compound  symmetry  case  measured  method  remark  result
beta-ZnMoO4  -  (110) surface plane, 10.8 Å thin film  bulk ZnMoO4 (P2/c): band gap = 3.17 eV (powder, diffuse reflectance)  HISS  -  theoretical smallest direct gap 4.827 eV
U2IrC2  I4/mmm  -  -  optB86b-vdW  -  density of states N(E) averaged over approximately E_F ± 0.4 eV 1.600 states/eV per atom; spin polarisation of the electronic states near the Fermi level 36.68 %; largest local magnetic moment (spin contribution) 0.760 μB
KNa4I5  Immm  Ca_K center, sublattice concentration 1/5  -  DFT (LDA)  doubtful: it includes the strain energy of another functional's geometry  substitution energy E_sub 1.4 eV
MnFe3Co  Cmmm  -  -  DFT-PBEsol  -  density of states N(E) averaged over approximately E_F ± 0.2 eV 0.933 states/eV per atom; spin polarisation of the electronic states near the Fermi level 25.49 %; Hill-averaged shear modulus G_H 107.6 GPa; isotropic Young's modulus in the Voigt–Reuss–Hill (VRH) scheme 279.4 GPa; largest local magnetic moment (spin contribution) 2.655 μB; ν (Hill average) 0.298
Sn2Cd2PbSeTe4  Cmmm  -  -  PET-OMAD-S (machine-learned potential)  -  incompressibility 45 GPa
Sr3Ca3Zn4Ga2  P3m1  -  -  MACE-MPA-0 (machine-learned potential)  -  Hill-averaged shear modulus G_H 19.41 GPa; isotropic Young's modulus in the Voigt–Reuss–Hill (VRH) scheme 47.16 GPa; highest Γ-point phonon frequency of the simulation cell 149.9 cm^-1; formation energy referenced to the P-3m1 phases of Ca3Zn2Ga and Sr3Zn2Ga 13.83 meV per atom; ν (Hill average) 0.215; polycrystalline longitudinal sound velocity 3.685 km/s
InGa6AlP8  P1  neutral V_Ga center (site 4 of 6), 32-atom cell, chemical potentials of the pure elements  -  vdW-DF-cx  doubtful: it includes the strain energy of another functional's geometry  defect formation enthalpy ΔH_f 2.8 eV
La5B2N4O2  P-1  -  -  r²SCAN+D3(BJ)  -  density of states N(E) averaged over approximately E_F ± 0.4 eV 0.241 states/eV per atom
In3Al3P5Sb  Cm  neutral V_P center (site 4 of 5), 36-atom cell, chemical potentials of the pure elements  -  SevenNet-0+D3(BJ) (machine-learned potential)  -  defect formation enthalpy ΔH_f 2.4 eV
MgY2Te4  C2/m  (010) surface plane, 4.3 Å thin film  -  SCAN+rVV10  -  ionization energy 6.1 eV
SrPt2CuGa  I-4m2  Cd substituting for Cu, 1 in 5  -  DFT-PBEsol  -  density of states N(E) averaged over approximately E_F ± 0.4 eV 0.428 states/eV per atom
Mg2Cd3S4Se  R3m  Mn_Cd center (site 3 of 3), dopant: Mn, 16.7%  -  PBEsol+DMFT  -  largest persistent d-electron local moment in the paramagnet 4.812 μB; max. d-shell μ_inst 4.831 μB